With DFT (PBE), we obtain for Y2MgCrO6 (space group P21/c) a formation energy of -2.9 eV per atom.
Calculations on Ca₃CdPb₂ (space group P3̄m1) with r2SCAN meta-GGA yield a mean atomic volume of 29 Å^3/atom.
With r2SCAN+U, we obtain for Cs₂FeVF₆ (space group Fm3̄m) (remark: the magnetic order is undecided) a magnetization M of 0.7 μB per atom.
Calculations on kalsilite-type KFeSiO₄ (bands: r2scan) with constrained RPA (on r2SCAN's bands without spin) yield a cRPA Hubbard U for the frontier d bands of 5.0 eV, a Hund's exchange J_H of the frontier d bands from constrained RPA of 0.44 eV, a U/W for the frontier d manifold in the constrained random-phase approximation of 2.78 and an ion-to-ion electron-transfer cost over the orbitals' spread due to hopping of 9.91.
Calculations on PbMnI₄ (space group R3̄m) with r2SCAN with spin-orbit coupling in second variation yield a μ_orb of the most magnetic atom (r2SCAN) of 0.014 μ_B.
Calculations on Li₂BaSn (space group Fm3̄m) with the RPA on formation and cohesion (on PBEsol's orbitals) (remark: from white Sn) yield a formation energy from exact exchange plus RPA correlation (EXX+RPA) of -0.52 eV per atom.
Calculations on CrRu₃ (space group P6₃/mmc) with r2SCAN meta-GGA yield a formation energy of 0.0 eV per atom.
Calculations on TiO2 (space group C2/m) (no spin) with r2SCAN+U+rVV10 yield a calculated density of 4.05 g/cm^3. In the lab, TiO2 (phase not stated) shows a density of 4.17 g/cm³.
With r2SCAN+U, we obtain for Ac₂CoMnO₆ (space group C2/m) a largest atomic magnetic moment of 2.78 μ_B and a μ_0M_s of 0.57 T.
With r2SCAN+U, we obtain for NiTeO₄ (space group I4₁md) a calculated density of 6.33 g/cm^3 and a formation energy ΔE_cp relative to the most competing phases of 35 meV/atom.
Calculations on BaGa₂O₄ (space group I4̄) with r2SCAN meta-GGA yield a formation energy of -2.4 eV per atom.
With r2SCAN+rVV10, we obtain for Pb(OH)₂ (space group Aea2) a calculated density of 5.80 g/cm^3 and a cohesion energy of 3.78 eV per atom. When Pb(OH)2 (phase not stated) is measured, the density is 5.69 g/cm³.
Calculations on Li₅Cr₂H₁₃ (space group C2/m) with r2SCAN meta-GGA yield a formation energy of -0.2 eV per atom.
Calculations on LaI₂ (space group I4/mmm) with r2SCAN+rVV10 yield a calculated density of 6.02 g/cm^3, a formation energy ΔE_cp relative to the most competing phases of 9 meV/atom, a cohesion energy of 4.02 eV per atom and a total density of states (TDOS) at E_F of 0.38 per eV per atom.
With r2SCAN+U, we obtain for SrCaFe₂O₅ (space group C2) a mean atomic volume of 13 Å^3/atom.
With r2SCAN+U, we obtain for Ga₃MoO₆ (space group Cm) a formation energy of -2.1 eV per atom.
Calculations on NiS (space group P63/mmc) with the learned potential PET-OMATPES, at its own relaxed structure and not DFT's yield a volume after relaxation with a machine learning potential of 15.16 Å^3/atom, a MLFF-predicted E_form after MLFF relaxation of -0.143 eV per atom and a formation energy with respect to competing phases, with relaxations and energies from the same ML interatomic potential of 310 meV/atom. When NiS (R3m) is measured, the volume is 13.96 Å³/atom (diffraction). When NiS (α) is measured, the formation enthalpy is -82 kJ/mol.
With PBEsol+DMFT at 600 K, paramagnetic, we obtain for KNaMn₂O₄ (space group Pmmn) (double counting: following, kelvin: 600) a paramagnetic DMFT band gap of 2.1 eV, a largest screened local moment along one axis from paramagnetic DMFT of 3.9 μ_B and a highest DMFT-calculated instantaneous local moment along the quantization axis of 3.99 μ_B.
Calculations on TlWSbO6 (space group Ima2) with r2SCAN meta-GGA yield a calculated density of 7.35 g/cm^3, a formation energy ΔE_cp relative to the most competing phases of -32 meV/atom and a cohesion energy of 5.13 eV per atom.
With r2SCAN+U, we obtain for KLa₂FeO₄ (space group P6̄m2) a magnetization M of 0.0 μB per atom.
With r2SCAN meta-GGA, we obtain for Fe₂SbO₆ (space group P4₂nm) a formation energy of -1.5 eV per atom.
Calculations on Cs₃Br (space group Pm3̄m) (no spin) with r2SCAN+rVV10 yield a calculated density of 2.16 g/cm^3, a cohesion energy of 1.86 eV per atom and a total density of states (TDOS) at E_F of 0.699 per eV per atom.
With DFT (PBE), we obtain for LaNi2Si (space group R-3m) a G-modulus of 28 GPa and a Young modulus of 76 GPa.
With r2SCAN+rVV10, we obtain for AgCrP₂Se₆ (space group C2) a magnetization M of 0.3 μB per atom.